First-principles data

Ba1 Ca2 Sb2 (No. 36)
functional: PBEsol
remark: doubtful: the gap is so narrow that the bands may be crossed or inverted
calculated band gap: 0.12 eV

Se8 Ti5 Tl1 (No. 12)
functional: LDA
volume: 19.8 Å³ per atom
observed: volume = 21.22 Å³/atom (diffraction)

Bi1 Sb1 Se2 Te1, free-standing 2D crystal, +2% biaxial strain in its plane
functional: PBE0@PBE
electron affinity: 4.60 eV

BaIr2B2 (I4/mmm)
functional: LDA (VWN)
density of states within about 0.2 eV of the Fermi level: 0.257 states/eV per atom

Al1 Au1 Ga1 P3 (No. 156)
functional: PBE
energy of formation: -0.19 eV per atom

Ge1 O4 Si1 (No. 119)
functional: PBE
energy of formation: -1.94 eV per atom

MnCo2Ge (Fm-3m)
functional: LAK
net moment: 1.28 μB per atom
observed: net moment = 1.25 μB/atom (at 5 K, by SQUID magnetometry, on a polycrystal)

Nb2 Se3 (No. 11), -1.5% biaxial strain in the (001) plane
functional: PBE
volume: 20.2 Å³ per atom
observed: unstrained Nb2 Se3 (P21/m): volume = 20.02 Å³/atom (diffraction)

Mg3 O4 Zn1 (No. 12), +6.75% shear strain between [100] and [010]
functional: rigid-ion Morse (force field)
energy relative to the unstrained cell: 13.35 meV/atom
shear stress: 6.792 GPa

vacancy-ordered double perovskite Cs2PdI6
functional: WC
bulk modulus: 16 GPa

Rb2 Te1 (No. 194), at 6 GPa
functional: PET-MAD-S 1.6 (machine-learned potential)
remark: without LO-TO splitting
top optical phonon: 149 cm⁻¹

Cu1 In2 (No. 38), at 1.5 GPa
functional: PBEsol
density of states within about 0.2 eV of the Fermi level: 0.381 states/eV per atom